Calculated properties

ZnTe (zinc telluride) [P6$_{4}$22] by bond-order (force field) (remark: doubtful: it relaxed to a cell whose proportions differ from the given one's by over 8%) -> volume 24.6 Å³ per atom; vs experiment: ZnTe (F-43m): volume 28.22 Å³/atom (diffraction)
Si$_{7}$C$_{3}$ [R3m] by BLYP -> density of states within about 0.2 eV of the Fermi level 0.145 states/eV per atom, shear modulus (Hill average) 72.77 GPa, Young's modulus (Hill average) 176.6 GPa, elastic constant C11 175.1 GPa, elastic constant C12 26.01 GPa, elastic constant C13 69.43 GPa
Ba$_{2}$TiSnO$_{6}$ [P4/mmm], -3% (110) biaxial strain by PET-MAD-S 1.6 (machine-learned potential) -> energy relative to the unstrained cell 28.63 meV/atom, mean in-plane stress, positive in tension -12.00 GPa
TlAlH$_{4}$ [C2/c] by SevenNet-l3i5 (machine-learned potential) -> bulk modulus 27 GPa
Sr$_{2}$HfSnO$_{6}$ [P4/m], +0.8% strain applied along the [100] axis by GGA-PBE -> hole mass (harmonic mean over directions) 1.192 m_e, energy relative to the unstrained cell 0.514 meV/atom, uniaxial stress, positive in tension 1.583 GPa
MgZnO$_{2}$ [P$\bar{4}$m2], under +4.5% shear between [100] and [001] by GGA-PBE -> energy relative to the unstrained cell 5.503 meV/atom, shear stress 3.202 GPa
Be$_{2}$YNbSi$_{2}$ [P$\bar{3}$m1], +2% (0001) biaxial strain by GGA-PBEsol -> strain normal to the (0001) plane -1.399 %
RbLiSO [P3m1] by AM05 -> calculated smallest direct gap 0.951 eV
Hf$_{3}$TiAl$_{2}$C$_{2}$ [P3m1], (10$\bar{1}$0) biaxial strain, ε$_{∥}$ = +1.5%, ε$_{⊥}$ = 0 by r²SCAN -> mean distance to the nearest neighbour 2.412 Å, shortest distance from Hf to its first shell of neighbours 2.244 Å, longest distance from Hf to its first shell of neighbours 2.265 Å
orthorhombic zinc silicon nitride [Pna2$_{1}$], uniaxial strain ∥ [100]: +1.5%, transverse dimensions constant by GGA-PBE -> calculated smallest direct gap 3.449 eV
La$_{2}$AlRuO$_{6}$ [P4/mmm], under 1.5 GPa by WC -> density of states within about 0.2 eV of the Fermi level 0.344 states/eV per atom
Sb$_{3}$V$_{3}$N$_{8}$ [Pm] by LAK -> calculated band gap 0.91 eV
Hg$_{6}$Si$_{2}$O$_{7}$ [C2/m], -2% (010) biaxial strain by GGA-PBEsol -> calculated smallest direct gap 1.896 eV
SnSi$_{2}$Ge$_{3}$ [Cc] by GFN1-xTB (tight binding) -> volume 24.4 Å³ per atom
AlBN$_{2}$ [P3m1], -1.2% strain applied along the [0001] axis by GGA-PBEsol -> lowest optical phonon at the zone centre (negative if imaginary) 301.6 cm⁻¹, mean electronic relative permittivity 4.905, long-wavelength refractive index (mean over directions) 2.215, birefringence (extraordinary less ordinary index) -0.011
FeCo2Ni3 [P2/m], +0.5% biaxial strain in the (001) plane by LDA -> magnetic moment 1.25 μB per atom